DFT results

DFT (PBE) run on Sr2TiRuO6 [P4/mmm], +1.5% uniaxial strain along [100] finished: atomic volume = 12.3 Å³/atom
Stillinger-Weber (force field) run on Hg2STe [P-4m2], +0.5% uniaxial strain along [001] finished: atomic volume = 29.1 Å³/atom
r2SCAN+rVV10 run on Ge2Si5C5 [P3m1] finished: atomic volume = 12.5 Å³/atom
PET-OMat-S (machine-learned potential) run on tetragonal Cd₂SSe [P4/mmm] finished: atomic volume = 22.3 Å³/atom
EAM (force field) run on cubic MgAu₃ [Pm3̄m] finished: atomic volume = 17.6 Å³/atom; vs experiment: MgAu3 (Cmcm): volume 16.92 Å³/atom (diffraction)
PBE+D3(BJ) run on monoclinic Hf₃ZrS₈ [C2/m], -1.5% biaxial strain in the (100) plane finished: atomic volume = 21.1 Å³/atom
DFT (PBEsol) run on orthorhombic TiWSi₄ [Amm2], -1% uniaxial strain along [100] finished: atomic volume = 13.8 Å³/atom
DFT (PBE) run on rhombohedral Pd₃Ag₃Ge₂ [R3̄m], at 4 GPa finished: atomic volume = 16.0 Å³/atom
MACE-MPA-0 (machine-learned potential) run on rhombohedral Si₂CGe [R3m], +1% uniaxial strain along [0001] finished: atomic volume = 14.8 Å³/atom
rev-vdW-DF2 run on orthorhombic CuBiSeCl₂ [Cmcm], +0.8% biaxial strain in the (001) plane finished: atomic volume = 23.2 Å³/atom
DFT-LDA run on trigonal TaNbC [P3̄m1], -1.5% biaxial strain in the (11-20) plane finished: atomic volume = 13.2 Å³/atom
vdW-DF-cx run on rhombohedral Al₄PAs₂Sb [R3m] finished: atomic volume = 24.3 Å³/atom
r2SCAN meta-GGA run on NiAgIn4 [I422] finished: atomic volume = 20.2 Å³/atom
PBE+D3(BJ) run on In2GaAlSb4 [P3m1] finished: atomic volume = 32.2 Å³/atom
revTPSS run on cubic Hg₄Te₃Se [P4̄3m] finished: atomic volume = 34.2 Å³/atom
DFT (PBEsol) run on B5P3As2 [R3m] finished: atomic volume = 12.4 Å³/atom